First-principles data

Crystal  Space group  System  Theory  Result  expt.
NaLa2Pt3As3  R-3c  neutral La vacancy  r2SCAN meta-GGA  vacancy-induced change in total magnetic moment 0.00 μB  -
Sr12Ti10GeSiO36(001) surface  P2/m  -  r2SCAN meta-GGA  surface energy 1.26 J/m2  -
Nb4C3Bi2  P-3m1  -  r2SCAN+rVV10  formation energy per atom -0.47 eV atom⁻¹  -
AlSi2C2N  Cmc21  -  r2SCAN meta-GGA  mh* along the heaviest direction 3.79 mₑ; splitting between the top two valence bands at the VBM 0.06 eV; minimum energy spacing between the highest and second-highest valence bands near the band edge 0.00 eV; splitting between the spin-up and spin-down valence band maxima 0.00 eV  -
molybdenum sulfide MoS4  I4/mcm  -  r2SCAN+rVV10  formation energy per atom -0.25 eV atom⁻¹  -
strontium lead oxide Sr2PbO4  Pbam  -  HSE06 hybrid DFT  calculated band gap 2.63 eV  band gap = 1.75 eV (orthorhombic Pbam, powder, 300 K, UV-Vis diffuse reflectance)
potassium tungsten sulfide K3WS4  Pnma  -  r2SCAN meta-GGA  average volume per atom 28.9 Å3/atom  -
Y-Ni-Sn compound Y2NiSn6  Cmmm  -  r2SCAN meta-GGA  mass per unit volume 7.23 g/cm³; signed distance to the hull of all other phases (positive above) -9 meV/atom; cohesive energy Ec 4.10 eV atom⁻¹; total density of states (TDOS) at EF 0.32 per eV per atom  -
LiYMgSe3  C2/m  -  r2SCAN+rVV10  shear modulus 35 GPa; tensile modulus 86 GPa  -
B2Se3  R32  -  r2SCAN meta-GGA  average volume per atom 32.4 Å3/atom  -
calcium tin ruthenium oxide Ca15Sn16RuO48  R3  -  B3LYP  calculated energy gap including spin-orbit interaction 2.52 eV; mass per unit volume 5.15 g/cm³; signed distance to the hull of all other phases (positive above) 17 meV/atom  -
indium protactinium oxide InPaO3  R3m  -  r2SCAN+rVV10  shear modulus 40 GPa; tensile modulus 106 GPa  -
Sr6Ni2AsCl5  I4/mmm  -  HSE06 hybrid DFT  calculated band gap 0.48 eV  -
rubidium aluminum oxide Rb3AlO3  P21/c  (010)-oriented surface  r2SCAN meta-GGA  surface energy 0.25 J/m2  -
hcp Ir  P63/mmc  -  DFT (PBEsol)  formation energy per atom 0.08 eV atom⁻¹  -
radium calcium tungsten oxide RaCa7W8O32  P-4  -  r2SCANh  mass per unit volume 6.37 g/cm³; signed distance to the hull of all other phases (positive above) 22 meV/atom  -
Y6Zr3N8F2  R-3m  -  DFT-LDA  magnetic moment per atom 0.00 μB per atom  -
Sn2TeI2  R-3m  -  rev-vdW-DF2  average volume per atom 37.4 Å3/atom  -
Bi3O4I  P4/mmm  -  r2SCAN+rVV10  bulk modulus B0 72 GPa  -
barium boride BaB4  I4/mmm  -  r2SCAN+rVV10  shear modulus 66 GPa; tensile modulus 155 GPa  -
KNa2Zr5Ni4Cu2Sn6  P3m1  -  r2SCAN+rVV10  area-averaged γ of the equilibrium crystal shape (ECS) 0.41 J/m2; Wulff area fraction of the main facet family 80 %; flatness of the equilibrium crystal shape 7.05; elongation of the Wulff shape 1; equilibrium morphology sphericity 0.52; 5 nm particle formation energy -0.386 eV atom⁻¹  -
lanthanum copper germanide La2Cu2Ge3  Cmcm  -  r2SCAN meta-GGA  average volume per atom 20.5 Å3/atom  -
Ni2SiP3  R-3  -  DFT-LDA  bulk modulus B0 165 GPa  -
Be4BO4N  R3m  -  HSEsol  average volume per atom 6.5 Å3/atom  -